Simulation summary

formula & symmetry & functional & remark & result & experimental value \\
\hline
ruthenium tetraboride & #59 & r²SCAN & - & heat of formation -0.09 eV per atom & - \\
Ge2Te3 & #162 & Boltzmann equation in r2SCAN+rVV10 & - & Wigner coherence term as a fraction of the total lattice thermal conductivity at 300 K (r2SCAN, Boltzmann transport) 6.27 %; mean relative phonon linewidth at 300 K (dispersion-corrected r2SCAN) 2.5 % & - \\
Na2SO4 & Fd-3m & r²SCAN & - & compression modulus 68 GPa & Na2SO4 (thenardite, Fddd): bulk modulus = 43.4 GPa (single crystal, 298 K, adiabatic) \\
Ruddlesden-Popper barium orthoplumbate & - & HSE & - & calculated E_gap 2.54 eV & band gap = 1.7 eV (tetragonal, powder) \\
scheelite-type lutetium orthovanadate & #88 & r²SCAN & - & lattice thermal conductivity along the a axis at 300 K from the Boltzmann transport equation with r2SCAN 6.73 W/(m K); lattice thermal conductivity along the b axis at 300 K (BTE, r2SCAN) 6.73 W/(m K); c-axis κ_lat at 300 K from first-principles Boltzmann transport (r²SCAN) 5.42 W/(m K); phonon mean free path at which the normalized cumulative κL reaches 0.5 (BTE with r2SCAN, T = 300 K) 34.2 nm; isotope-pure κph at T = 300 K, averaged over directions (BTE, r2SCAN) 6.30 W/(m K); four-phonon scattering rate of heat-carrying phonons normalized to their total rate at 300 K (Boltzmann equation, r2SCAN functional) 2.9 % & LuVO4 (I41/amd): thermal conductivity = 8 W/(m K) (single crystal, along c, undoped, approximate literature average); LuVO4 (zircon type, I41/amd): thermal conductivity = 9.77 W/(m K) (along c) \\
SmSbS & #129 & r²SCAN & 4f moments left out & total magnetic moment per atom 0.00 Bohr magnetons per atom & - \\
Lu2BC2 & #139 & Ziman's formula (on r2SCAN's electron-phonon coupling, with PBEsol's spin-orbit correction) & - & d ln ρe-ph/dT at T = 300 K (r2SCAN, SOC-corrected where applicable) 0.446 % per K & - \\
Ta2CoZn2O8 & #15 & r²SCAN & - & phonon mean free path at which the normalized cumulative κL reaches 0.5 (BTE with r2SCAN, T = 300 K) 41.9 nm; four-phonon scattering rate of heat-carrying phonons normalized to their total rate at 300 K (Boltzmann equation, r2SCAN functional) 7.7 % & - \\